Computed values

lithiated spinel LiVO₂
functional: DFT (r2SCAN)
V/N: 8.7 Å3/atom

Au₂HfAl (Fm3̄m)
functional: DFT (r2SCAN)
V/N: 17.8 Å3/atom

Na₂CuAlP₂ (Ibam)
functional: vdW-DF3-opt2
V/N: 17.9 Å3/atom

ZnHfF₆ (P3̄1c)
functional: DFT-PBE
V/N: 14.8 Å3/atom

Li₂BaP₂ (I4/mmm)
functional: DFT (r2SCAN)
V/N: 20.0 Å3/atom

Na2Rh3Se6 (C2/m)
functional: DFT (r2SCAN)
V/N: 21.9 Å3/atom

Cs₁₃Bi₃F₄ (Im3̄m)
functional: DFT (r2SCAN)
V/N: 43.6 Å3/atom

Na₂ThF₆ (P3̄)
functional: DFT (r2SCAN)
V/N: 13.3 Å3/atom

LiCdVF₆ (P3̄1c)
functional: r²SCAN+U
V/N: 12.1 Å3/atom

FeSbSe₃ (R3m)
functional: r²SCAN+rVV10
V/N: 25.6 Å3/atom

BaHfSe₃ (Pnma)
functional: r²SCAN+D3
V/N: 27.1 Å3/atom

Fe₃RuSi₄ (R3)
functional: DFT (r2SCAN)
V/N: 11.6 Å3/atom

B1 CsI
functional: hybrid DFT (HSE06)
V/N: 60.2 Å3/atom
experiment: CsI (Pm-3m): volume 47.62 Å³/atom (diffraction)

Na₂AuTl (Cmcm), treated as non-magnetic
functional: DFT (r2SCAN)
V/N: 24.9 Å3/atom

Pb₂Mn₇O₉ (Immm)
functional: r²SCAN+U
V/N: 12.8 Å3/atom

NaAlC (Pnma)
functional: hybrid DFT (HSE06)
V/N: 11.8 Å3/atom

Li₂BaGeS₄ (I4̄2m)
functional: DFT-PBEsol
V/N: 21.8 Å3/atom

La₉Mg₅Al₂ (P4/mmm)
functional: DFT (r2SCAN)
V/N: 31.3 Å3/atom

Mg₄NiO₅ (I4/m)
functional: r²SCAN+U
V/N: 9.2 Å3/atom

BaAg₂SnS₄ (I222)
functional: DFT (r2SCAN)
V/N: 25.4 Å3/atom
experiment: volume 24.78 Å³/atom (diffraction)

VNi3Sb4 (P63/mmc)
functional: DFT (r2SCAN)
V/N: 18.1 Å3/atom

Tl₃AsO₄ (P6₃)
functional: DFT-PBE
V/N: 24.7 Å3/atom

AgCoF₅ (C2/c)
functional: r²SCAN+U
V/N: 13.7 Å3/atom
experiment: volume 13.41 Å³/atom (293 K, diffraction)

Lu5Os7Ge6 (Amm2)
functional: DFT (r2SCAN)
V/N: 16.8 Å3/atom

Ra4Pa2O9 (P21/c), no spin
functional: DFT (r2SCAN)
V/N: 19.3 Å3/atom

Ag₂ScAlO₄ (C2/c)
functional: DFT-PBE
V/N: 12.7 Å3/atom

Zn2Mn3RuO8 (P-1)
functional: DFT (r2SCAN)
V/N: 10.7 Å3/atom

Na₃ScO₂(N₃)₂ (R3̄m)
functional: hybrid DFT (HSE06)
V/N: 12.5 Å3/atom

PbHgF₃ (I4/mmm)
functional: hybrid DFT (HSE06)
V/N: 17.8 Å3/atom

CrNbO₄ (I4₁md)
functional: r²SCAN+rVV10
V/N: 10.8 Å3/atom

CuRhSe₄ (P2₁/c)
functional: DFT (r2SCAN)
V/N: 18.8 Å3/atom

Mo₄CrB₁₄ (R3̄m), treated as non-magnetic
functional: DFT-PBE
V/N: 8.3 Å3/atom